| formula | symmetry | system | method | remark | result | experimental value |
|---|---|---|---|---|---|---|
| orthorhombic LiAgAuTaTe4 | P222 | - | DD-PBE0 | - | calculated minimum direct band gap 1.837 eV | - |
| trigonal Ta2SnS4Se2 | P3m1 | +2.4% biaxial strain in the (0001) plane | OFR2 | - | electronic density of states near the Fermi level (within about 0.2 eV) 0.722 states/eV per atom | - |
| dreyerite (bismuth vanadate) | - | +0.8% biaxial strain in the (100) plane | MACE-MPA-0 (machine-learned potential) | - | energy difference ΔE with respect to the unstrained lattice 1.514 meV atom⁻¹; mean in-plane stress (negative in compression) 2.006 GPa | - |
| bilayer Ruddlesden–Popper La3Co2O7 | - | - | DFT (PBEsol) | doubtful | electronic density of states near the Fermi level (within about 0.4 eV) 0.459 states/eV per atom; spin polarization ratio near the Fermi energy -58.57 %; maximum site-projected spin moment 1.171 Bohr magnetons | - |
| SrO | Pm-3m | at 10 GPa | HSE06 hybrid DFT | - | unit-cell parameter a 3.023 Å; density ρ 6.227 g/cm^3; mean nearest-neighbour (NN) spacing 2.618 Å; shortest Sr–X distance (X in the first shell) 2.618 Å; maximum distance from Sr to its first-shell neighbors 2.618 Å; volumetric strain -7.947 % | SrO (cubic, Fm-3m) at ambient pressure: density = 5.05 g/cm³ |
| tetragonal CaPbSeS | P4mm | - | r2SCAN meta-GGA | - | average volume per atom 26.5 Å^3/atom | - |
| ScNi | Pm-3m | - | r2SCAN meta-GGA | - | elastic stiffness constant C44 50.29 GPa; Poisson's ratio from the Hill-averaged bulk and shear moduli 0.317; polycrystalline longitudinal sound velocity 5.749 km s⁻¹; S-wave velocity of the polycrystalline material 2.977 km s⁻¹; Debye temperature (elastic) 396.7 K | - |
| rhombohedral Ti3AlTe6 | R-3 | - | PET-OMat-S (machine-learned potential) | - | heat of formation -0.60 eV atom⁻¹ | - |
| CdZnSe2 | P3m1 | - | HSE06@PBE | - | calculated band gap 1.55 eV | CdZnSe2 (alloy, F-43m): band gap = 2.1 eV (experimental value quoted from Adachi's 2009 compilation) |
| tetragonal HfPtMn | I4mm | - | r2SCAN meta-GGA | - | electronic density of states near the Fermi level (within about 0.4 eV) 0.542 states/eV per atom; GH 60.86 GPa; isotropic Young's modulus in the Voigt–Reuss–Hill (VRH) scheme 160.2 GPa; highest Γ-point phonon frequency of the simulation cell 219.6 cm^-1; maximum site-projected spin moment 3.860 Bohr magnetons; Poisson's ratio from the Hill-averaged bulk and shear moduli 0.316 | - |
| tetragonal SiZrGe2O8 | P-42m | - | HSE06 hybrid DFT | - | calculated band gap 3.84 eV | - |
| Cs3KF4 | R3m | - | SevenNet-l3i5 (machine-learned potential) | - | GH 8.52 GPa; isotropic Young's modulus in the Voigt–Reuss–Hill (VRH) scheme 21.86 GPa; elastic stiffness constant C11 28.82 GPa; elastic stiffness constant C12 11.48 GPa; elastic stiffness constant C13 10.60 GPa; elastic stiffness constant C33 28.52 GPa | - |
| trigonal Ti3CoPt2Si3 | P3m1 | - | MACE-MPA-0 (machine-learned potential) | - | heat of formation -0.45 eV atom⁻¹ | - |
| trigonal SnY4S7 | P-3m1 | at 0.5 GPa | rev-vdW-DF2 | - | average volume per atom 24.8 Å^3/atom | - |
| trigonal ZnGa2GeO6 | P-3m1 | - | rev-vdW-DF2 | - | bulk modulus K 82 GPa | - |
| cubic TaCd12 | Im-3 | - | MACE-MPA-0 (machine-learned potential) | - | GH 11.47 GPa; isotropic Young's modulus in the Voigt–Reuss–Hill (VRH) scheme 32.06 GPa; elastic stiffness constant C11 67.96 GPa; elastic stiffness constant C12 44.48 GPa; elastic stiffness constant C44 11.29 GPa; Poisson's ratio from the Hill-averaged bulk and shear moduli 0.398 | - |
| monoclinic C4H7BrINSe2 | Cc | - | DFT (PBEsol) | - | average volume per atom 14.8 Å^3/atom | - |
| Pd6Cu2B | Fm-3m | +3% biaxial strain in the (001) plane | DFT-LDA | - | electronic density of states near the Fermi level (within about 0.2 eV) 0.596 states/eV per atom | - |
| triclinic C3H3N7S3 | P-1 | - | HSE06+D3(BJ) | - | calculated minimum direct band gap 1.766 eV | - |
| tetragonal Sc2VPO8 | I-4m2 | - | AM05 | - | electron band mass 1.47 m₀ | - |
| orthorhombic Ta3Co5 | Cmmm | at 4 GPa | r2SCAN meta-GGA | - | average volume per atom 12.7 Å^3/atom | - |
| triclinic C14H4Br10 | P-1 | at 1 GPa | r²SCAN+rVV10 | - | calculated band gap 2.75 eV | - |
| trigonal GaAl3AsSb3 | P3m1 | +2% biaxial strain in the (10-10) plane, other dimensions held | DFT-LDA | doubtful: the k-mesh, or the interpolation on it, may be too coarse | electronic density of states near the Fermi level (within about 0.2 eV) 0.038 states/eV per atom | - |
| orthorhombic Cd3ZnSTeSe2 | Amm2 | - | DFT (PBEsol) | - | GH 16.30 GPa; isotropic Young's modulus in the Voigt–Reuss–Hill (VRH) scheme 44.18 GPa; Poisson's ratio from the Hill-averaged bulk and shear moduli 0.355; polycrystalline longitudinal sound velocity 3.633 km s⁻¹; S-wave velocity of the polycrystalline material 1.722 km s⁻¹; Debye temperature (elastic) 191.8 K | - |